First-principles data

CoSiV (#62) by hybrid DFT (HSE06) -> calculated E_gap 0.00 eV
AlGa4InRu2 (#58) by hybrid DFT (HSE06) -> calculated E_gap 0.35 eV
Mg8O (#216) by r2SCAN+rVV10 -> calculated E_gap 0.00 eV
C2Hf2Sc (#164) by r2SCAN+D4 -> calculated E_gap 0.00 eV
LuPO4 (lutetium orthophosphate) (#63) by G0W0 with spin-orbit coupling -> calculated E_gap 8.79 eV; vs experiment: LuPO4 (I41/amd): band gap = 8.27 eV (approximate value)
AsGaGe2Si4 (#12) by hybrid DFT (HSE06) -> calculated E_gap 0.38 eV
BaGe3O9Sr2 (#2) by hybrid DFT (HSE06) -> calculated E_gap 5.13 eV
CdZn3(CN2)4 (C222) by hybrid DFT (HSE06) -> calculated E_gap 3.86 eV
rock-salt yttrium mononitride by hybrid DFT (HSE06) -> calculated E_gap 1.10 eV; vs experiment: band gap = 1.5 eV
ScBr2Cl (Immm) by evGW0 -> calculated E_gap 5.50 eV
As4Ga2GeZn (#121), start: r²SCAN by GW (G0W0 from r2SCAN) -> calculated E_gap 1.20 eV
Gd2CuO4 (I4/mmm) by r2SCAN+U -> calculated E_gap 0.96 eV; vs experiment: band gap = 1.41 eV (powder, diffuse reflectance)
AgCsCuTaTe4 (#40) by hybrid DFT (HSE06) -> calculated E_gap 1.97 eV
InTi2O5 (C2/m) by DFT (r2SCAN) -> calculated E_gap 1.78 eV
Ag4AsTe4I (I-4), no spin by DFT (r2SCAN) -> calculated E_gap 0.13 eV
NNb2Zn (#194) by DFT-PBEsol -> calculated E_gap 0.00 eV
S4SnSr3 (#160) by hybrid DFT (HSE06) -> calculated E_gap 1.62 eV
Sn4Te3Se (Pm) by hybrid DFT (HSE06) -> calculated E_gap 0.74 eV
AgAlSi2P4 (I-42m) by HSE06+D3 -> calculated E_gap 1.35 eV
Hg2O (mercurous oxide) (#152) by hybrid DFT (HSE06) -> calculated E_gap 0.93 eV
Ca2TeF2 (P-3m1) by hybrid DFT (HSE06) -> calculated E_gap 2.37 eV
CsSmCdTe3 (Cmcm) by r2SCAN+rVV10 (remark: 4f levels left out) -> calculated E_gap 1.78 eV
K2Se3Sn2 (#199) by DFT (r2SCAN) -> calculated E_gap 1.20 eV
PdSSe (#19) by an optimally tuned hybrid with spin-orbit coupling -> calculated E_gap 0.60 eV; vs experiment: PdSSe (PdS2 type): band gap = 0.65 eV
S6Sn4Ti (#9) by hybrid DFT (HSE06) -> calculated E_gap 2.12 eV
Be2GeN4Si (#121) by DD-RSH-CAM with spin-orbit coupling -> calculated E_gap 5.33 eV
K2O6OsRu (#146) by hybrid DFT (HSE06) -> calculated E_gap 1.27 eV
Ir5Rh3S2Sb8Se6 (#146) by DFT (r2SCAN) -> calculated E_gap 1.11 eV
Pb2Se11 (#18) by hybrid DFT (HSE06) -> calculated E_gap 1.76 eV
RuN2O2F4 (C2/m) by hybrid DFT (HSE06) -> calculated E_gap 0.22 eV
Ga10InN11 (#44) by hybrid DFT (HSE06) -> calculated E_gap 2.43 eV
BaTiO3 (BTO) (#38) by r2SCANh -> calculated E_gap 3.55 eV; vs experiment: BaTiO3 (tetragonal, P4mm): band gap = 3.2 eV